* Ag2ZnSiO4 in No. 14: r²SCAN net magnetization 0.00 μ_B/atom
* alpha-Ga4GeO8 in C2/m: HSE lattice thermal conductivity along the a axis at room temperature from the Boltzmann transport equation with HSE06 9.29 W/(m K), phononic thermal conductivity κph parallel to the crystallographic b axis at room temperature from the BTE at the HSE06 level 22.15 W/(m K), BTE-predicted c-direction phonon thermal conductivity κph at room temperature in HSE06 12.63 W/(m K), phonon MFP at 50% of cumulative κL at room temperature from the HSE06 Boltzmann transport equation 56.5 nm, directionally averaged lattice thermal conductivity κL of the isotopically pure crystal at room temperature from the HSE06 phonon BTE 15.09 W/(m K), proportion of heat-carrying phonon scattering due to 4-phonon interactions at room temperature (Peierls-Boltzmann equation, HSE06 hybrid functional) 4.5 %
* CoNi2Si6 in Cmcm, (031) surface, no spin: GGA-PBEsol work function φ 4.92 eV
* aluminum molybdate in No. 230: HSE theoretical smallest direct gap 5.22 eV, theoretical band gap with SOC 5.15 eV
* Ti2Cu2Be15 in No. 166: isotropic Eliashberg theory in r2SCAN Tc (iso. Eliashberg, r2SCAN) 0.0 K
* aluminium tantalate in No. 60, temperature: 300: Boltzmann equation in PET-MAD, on a structure that the potential relaxed and DFT didn't wave-like tunneling fraction of κL at room temperature from the Boltzmann transport equation with a machine learning potential 6.10 %, four-phonon scattering fraction for heat-carrying phonons at room temperature (BTE, MLIP) 4.4 %, thermal-conductivity-weighted median phonon mean free path at room temperature from the BTE with a machine-learning interatomic potential 39.0 nm, a-axis lattice thermal conductivity at room temperature (BTE, machine-learned potential) 13.68 W/(m K), BTE-calculated LTC along the b axis at room temperature using a machine-learning force field (MLFF) 7.37 W/(m K), MLIP-based BTE lattice thermal conductivity along c at room temperature 11.85 W/(m K); vs measured: AlTaO4 (C2/m): thermal conductivity 3.9 W/(m K) (polycrystal, 94.5% dense, 298 K, laser flash with DSC heat capacity)
* BaHfS3 in Pnma: r2SCAN+rVV10 net magnetization 0.00 μ_B/atom
* RbCu2I2Br in No. 44: r2SCAN+rVV10 ρ 4.84 g/cm3, cohesive energy per atom 2.98 eV/atom
* Cu2ZnGe5P8 in No. 1: r2SCAN+rVV10 net magnetization 0.00 μ_B/atom
* HoCo3O6 in C2/m: r²SCAN ρ 6.83 g/cm3, decomposition energy ΔEd (compound minus competing phases) 0 meV atom⁻¹
* Pb2MgMoO6 in No. 62: r2SCAN+U bulk modulus B0 91 GPa
* BaPdCu in No. 47, ISPIN = 1: r2SCAN+rVV10 theoretical energy gap 0.00 eV
* Lu2AsTe in No. 194: r2SCAN+rVV10 transport spin polarisation Pt (negative for minority spin) 0.00 %, vF (rms) 5.76 10⁵ m/s, lowest intraband plasma frequency over all polarization directions 1.30 eV, ρλ product 21.0 10⁻¹⁶ Ω m², ρλ along the best axis 14.7 10⁻¹⁶ Ω m², worst-axis ρλ product 148.2 10⁻¹⁶ Ω m²
* W3Si2O12 in No. 60: r2SCAN+U net magnetization 0.00 μ_B/atom
* KPbTiTaO6 in No. 123: r²SCAN ρ 7.56 g/cm3, cohesive energy per atom 6.05 eV/atom
* ZnAl3ZrN5 in No. 160, gap: HSE06, wavelength: 589, thickness: 500: r2SCAN with independent particles and HSE06's gap, at long wavelengths static refractive index in the independent-particle approximation 2.31, independent-particle birefringence Δn in the long-wavelength limit 0.029